DFT results

HfSi5N8 (Pm) | HSE06@PBE | calculated smallest direct gap 4.343 eV
Sc3InAlN5 (Imm2) | PBE | calculated smallest direct gap 1.176 eV
8H-zinc monosulfide | HSE06@PBE | calculated smallest direct gap 3.332 eV; vs experiment: band gap 3.83 eV (8H)
SnSSe, ultrathin sheet, +2.4% uniaxial strain along a shortest lattice vector, other dimensions held | PBEsol+SOC | calculated smallest direct gap 1.342 eV
CuAu-ordered copper indium ditelluride (P-4m2) | B3PW91 | calculated smallest direct gap 0.698 eV; vs experiment: CuInTe2 (I-42d): band gap 0.95 eV
Mg5Zn3S7Se (P3m1) | LDA | calculated smallest direct gap 1.716 eV
Tl3SbCl6 (Fm-3m) | HSE06@PBE | calculated smallest direct gap 2.043 eV
SrCdF4 (P4/mmm) | GW (G0W0 from PBE) | calculated smallest direct gap 7.171 eV
Ag3LiZn2S4 (Imm2), at 5 GPa | PBEsol+D3(BJ) | calculated smallest direct gap 0.770 eV
GeSe, sheet | HSE06 | calculated smallest direct gap 1.253 eV
disilicon dinitride oxide (Cmc21), +2% biaxial strain in the (100) plane | WC | calculated smallest direct gap 4.883 eV
CaPb2Ti3O9 (P4mm) | HSE06 | calculated smallest direct gap 3.967 eV
GeSnS2 (Pma2) | vdW-DF-cx | calculated smallest direct gap 0.708 eV
Sr2TiPbO6 (P4/mmm) | LDA | calculated smallest direct gap 0.791 eV
Mg4SnGe (P4/mmm) | PBE0 | calculated smallest direct gap 0.993 eV
CdZn3O4 (Amm2), -1% biaxial strain in the (001) plane | vdW-DF2 | calculated smallest direct gap 0.370 eV; vs experiment: CdZn3O4 (alloy, P63mc): band gap 2.46 eV (film, near-band-edge luminescence)
WMoS3Te (P3m1) | PW91 | calculated smallest direct gap 0.705 eV
strontium aluminum tantalate (P4/mmm), -1% biaxial strain in the (001) plane | PBEsol | calculated smallest direct gap 1.678 eV
Ga6P5As (Cm) | HSE06@PBE | calculated smallest direct gap 1.687 eV
YSc2InN4 (I-4m2), -0.8% uniaxial strain along [110] | PBEsol | calculated smallest direct gap 0.633 eV
diantimony triselenide, ultrathin sheet | PBE+SOC | calculated smallest direct gap 0.798 eV
lead metagermanate (Cm), +2% uniaxial strain along [100], other dimensions held | LAK | calculated smallest direct gap 1.009 eV
Cs2Au2Br5Cl (Fmm2), -1.5% biaxial strain in the (001) plane | HSE06@PBE | calculated smallest direct gap 1.122 eV
alpha-bismuth iron oxide, +2% uniaxial strain along [0001], other dimensions held | PBEsol | calculated smallest direct gap 0.904 eV